First-principles data

L12 Pd$_3$Fe (space group Pm$\bar{3}$m) by PBEsol → average DOS within approximately ±0.2 eV of the Fermi level 0.940 states/eV per atom, mean Fermi velocity ⟨v$_F$⟩ 2.724 10⁵ m/s, spin polarization near the Fermi level -51.14 %, Voigt–Reuss–Hill shear modulus 78.74 GPa, VRH Young's modulus 208.8 GPa, C11 264.3 GPa; vs measured: C11 206 GPa (L12 ordered (Cu3Au type), 80 K)